Simulation summary

Ti2CuAl9 (space group P-3m1) was studied in PBEsol, where its density of states within about 0.4 eV of the Fermi level equals 0.420 states/eV per atom, its shear modulus (Hill average) equals 68.22 GPa, its Young's modulus (Hill average) equals 169.1 GPa, its elastic constant C11 equals 218.6 GPa, its elastic constant C12 equals 65.54 GPa and its elastic constant C13 equals 50.52 GPa. Within HISS, monoclinic BaY₂O₃ (space group C2/m) is found to have a density of states within about 0.4 eV of the Fermi level of 0.298 states/eV per atom. Within r2SCAN, monoclinic WTiZr₂S₈ (space group C2/m) is found to have a density of states within about 0.4 eV of the Fermi level of 0.376 states/eV per atom and a highest zone-centre vibration of the computed cell of 357.0 cm⁻¹. Within HISS, tetragonal ScZrRuCo (space group P4mm) is found to have a density of states within about 0.4 eV of the Fermi level of 0.262 states/eV per atom. Within optB88-vdW, orthorhombic Cu₆SnTeSe₄S₄ (space group Imm2) is found to have a density of states within about 0.4 eV of the Fermi level of 0.472 states/eV per atom. Within LDA, rhombohedral CuCd₂Zn₃O₆ (space group R3) is found to have a density of states within about 0.4 eV of the Fermi level of 0.353 states/eV per atom, a spin polarisation near the Fermi level of -54.29 % and a largest spin moment on one atom of 0.562 μB. hexagonal W₃Te₄ (space group P6₃/m) (+3% axial strain along [11̄00] at fixed cross-section) was studied in PBEsol, where its density of states within about 0.4 eV of the Fermi level equals 0.606 states/eV per atom, its energy relative to the unstrained cell equals 6.632 meV/atom and its uniaxial stress, positive in tension equals 2.833 GPa. orthorhombic TaGa₂Co (space group F222) was studied in r2SCAN, where its density of states within about 0.4 eV of the Fermi level equals 0.658 states/eV per atom and its highest zone-centre vibration of the computed cell equals 267.1 cm⁻¹. Within r2SCAN+SOC, hexagonal Si₃Sb₄ (space group P6₃/m) (remark: doubtful) is found to have a density of states within about 0.4 eV of the Fermi level of 0.273 states/eV per atom. orthorhombic Sr₂MgCdAl₈ (space group Immm) was studied in PBEsol+D3(BJ), where its density of states within about 0.4 eV of the Fermi level equals 0.475 states/eV per atom. monoclinic Ni₂InF₈ (space group C2/m) (with the lattice vectors of Pd₂InF₈) was studied in HSE06, where its density of states within about 0.4 eV of the Fermi level equals 0.190 states/eV per atom, its spin polarisation near the Fermi level equals 100 % and its largest spin moment on one atom equals 1.430 μB. Within r2SCAN+SOC, Sr4NiPtCu2P4 (space group Imm2) (+2% biaxial strain in the (001) plane) (remark: doubtful) is found to have a density of states within about 0.4 eV of the Fermi level of 0.306 states/eV per atom. tetragonal SnPb₃ (space group P4̄m2) was studied in PBEsol, where its density of states within about 0.4 eV of the Fermi level equals 0.260 states/eV per atom, its highest zone-centre vibration of the computed cell equals 138.6 cm⁻¹ and its energy of mixing from Sn and Pb in the Fd-3m structure equals 18.42 meV/atom. Within HSE06, monoclinic TiReSn₂S₈ (space group C2/m) is found to have a density of states within about 0.4 eV of the Fermi level of 0.355 states/eV per atom. Within LDA, Cu2InAuSn2 (space group P-4m2) is found to have a density of states within about 0.4 eV of the Fermi level of 0.330 states/eV per atom. Within LDA, hexagonal Be (beryllium) (space group P6₃/mmc) is found to have a density of states within about 0.4 eV of the Fermi level of 0.064 states/eV per atom. orthorhombic Co₂ZnSi (space group Cmmm) was studied in r2SCAN, where its density of states within about 0.4 eV of the Fermi level equals 0.479 states/eV per atom. Within HSE06, cubic YAl (space group Pm3̄m) is found to have a density of states within about 0.4 eV of the Fermi level of 0.323 states/eV per atom. cubic MnGa₄ (space group Im3̄m) (ε_biax = +1% in the (001) plane) was studied in PBEsol, where its density of states within about 0.4 eV of the Fermi level equals 0.412 states/eV per atom, its highest zone-centre vibration of the computed cell equals 340.5 cm⁻¹, its largest spin moment on one atom equals 1.083 μB, its energy relative to the unstrained cell equals 2.046 meV/atom and its mean in-plane stress, positive in tension equals 1.911 GPa. Experiment gives MnGa4 (Im-3m) an ordered moment of 0.8 μB (for Mn, at 1.5 K, by neutron powder diffraction, on a polycrystal). Pt3Pd6Tl2Cd (space group C2/m) was studied in HSE12s, where its density of states within about 0.4 eV of the Fermi level equals 0.479 states/eV per atom. Pt5Se6Te4 (space group P3m1) (at 1 GPa) was studied in optB86b-vdW, where its density of states within about 0.4 eV of the Fermi level equals 0.340 states/eV per atom. Within r2SCAN, tetragonal SrCa₃Ni₄C₄ (space group I4̄2m) is found to have a density of states within about 0.4 eV of the Fermi level of 0.400 states/eV per atom, a highest zone-centre vibration of the computed cell of 815.0 cm⁻¹ and an energy of mixing from CaNiC and SrNiC in the P42/mmc structure of 5.651 meV/atom. Within MS2, NaCl-type mercury selenide is found to have a density of states within about 0.4 eV of the Fermi level of 0.483 states/eV per atom. hexagonal Ta₃C₂S (space group P6₃/mmc) was studied in HSE06, where its density of states within about 0.4 eV of the Fermi level equals 0.271 states/eV per atom.